First-principles data

When the HfPtNiIn (110) surface [F4̄3m] (slab thickness = 9.0 Å) is calculated with HSE06, the work function is 4.19 eV.
When BaLa2O4 [Fd-3m] is calculated with r2SCAN, the cell parameter a is 10.49 Å.
When Bi₂Se₃ [P2₁/m] is calculated with r²SCAN+rVV10, the calculated Eg (direct) is 1.319 eV. When Bi2Se3 (tetradymite, R-3m) is measured, the band gap is 0.27 eV (298 K).
We ran PBEsol on niobium on the zirconium site in Zr₂GaN [P6₃/mmc] (1 of 16 replaced) and found that its mean density of states in a window of roughly ±0.4 eV centred on EF is 0.372 states/eV per atom.
When the Ba₃Ga₄Si₂ (110) surface [C2/m] (slab thickness = 16.2 Å) is calculated with HSE06 (remark: doubtful: it includes the strain energy of another functional's geometry), the surface energy γ is 0.82 J m⁻².
We ran r²SCAN+rVV10 on Ca₂Nb₂O₇ [C2/m] and found that its formation energy from the elements is -3.19 eV/atom. Experiment gives Ca2Nb2O7 (P21) a formation enthalpy of -3346 kJ/mol (298.15 K).
When ZrTi₂Nb₆ [C2/m] is calculated with HSE12s, the calculated energy band gap is 0.00 eV.
We ran HSE06 on the (11-20) surface of CsTlO2 [R-3m] (3.5 Å film) and found that its calculated energy band gap is 3.02 eV.
We ran r2SCAN on a neutral missing tellurium atom in Sc₄C₂SbTe [P6̄m2] (supercell size: 32 atoms) and found that its average outward displacement of the defect's nearest neighbors is 0.040 Å and its maximum host-atom displacement is 0.041 Å.
We ran r2SCAN on GaAlBAs₃ [Imm2] and found that its cell parameter a is 3.768 Å, its b-axis lattice constant is 3.784 Å and its lattice parameter c is 16.51 Å.
We ran PBEsol on chlorine on the selenium site (site 2 of 2) in ordered CdSe₀.₇₅Te₀.₂₅ [P4̄m2] (1 of 12 replaced) and found that its calculated largest gap near EF is 0.297 eV and its calculated energy gap between occupied and unoccupied states is 0.000 eV.
We ran HSE06 on the Zr₂NbBi (110) surface [P4/mmm] (slab thickness = 10.4 Å) and found that its work function is 4.10 eV.
We ran PBEsol on a neutral native nitrogen interstitial in Sc₄InGaN₂ [P6̄m2] (32 atoms per supercell, pure elements as reference) and found that its formation enthalpy is -0.60 eV.
We ran PBEsol on PtPd₂Te₃Se₃ [P3m1] and found that its compression modulus is 74 GPa.
When Zr substituting for Ti (site 1 of 2) in Ba4Ti3O10 [Fmm2] (1 in 6) is calculated with HSE06, the cell parameter a is 5.723 Å, the b-axis lattice constant is 29.25 Å, the lattice parameter c is 5.744 Å, the ⟨dNN⟩ (dopant site, 6-fold coordination) is 2.091 Å and the change in cell volume per atom is 1.794 %.
When the Ta₆Ru₇ (101̄1) surface [R3̄m] (slab thickness = 4.4 Å) is calculated with r2SCAN, the mean nearest-neighbour (NN) spacing is 2.528 Å, the height difference between the highest and lowest nuclei in the film is 3.500 Å and the minimum distance between any two atoms is 2.495 Å.
When TiNbIr₂Co₂ [Amm2] is calculated with HSE06, the mean density of states in a window of roughly ±0.4 eV centred on EF is 0.455 states/eV per atom.
When ordered Mg₀.₄Cd₀.₆S [Imm2] is calculated with r2SCAN, the cell parameter a is 4.095 Å, the b-axis lattice constant is 20.48 Å and the lattice parameter c is 5.785 Å.
When a thin film exposing the (101̄0) face of AuPd₂InSn₂ (thickness: approx. 12 Å, indexing: ordered cell) is calculated with HSE06, the calculated energy band gap is 0.00 eV.
When oxygen on the nitrogen site in CaNiCN [P4/nmm] (1 of 8 replaced) is calculated with LDA (remark: doubtful: it includes the strain energy of another functional's geometry), the energy of substitution is -1.92 eV.
We ran r²SCAN+rVV10 on bismuth on the tellurium site (site 6 of 6) in Cd₅Zn₂STe₆ [P1] (1 of 12 replaced) (remark: doubtful) and found that its net spin magnetization integrated over the cell is 0.333 μ_B and its maximum atom-resolved spin moment is 0.072 μ_B.
When Ca₃Cu₆As₃SbP₂ [P31m] is calculated with vdW-DF3-opt1 (remark: doubtful: it includes the strain energy of another functional's geometry), the mixing energy relative to CaCu₂AsSb and CaCu₂AsP in the P3m1 structure is 1.042 meV atom⁻¹.
We ran r2SCAN on a neutral Sb-on-P antisite (site 2 of 2) in Ga7P2As2Sb3 [Cm] (28-atom cell, from the pure elements) and found that its formation enthalpy is 0.58 eV.
We ran PBEsol on copper on the cobalt site in Mo₂Rh₃Co₃ [P6̄m2] (1 of 9 replaced) and found that its energy of substitution is 0.48 eV.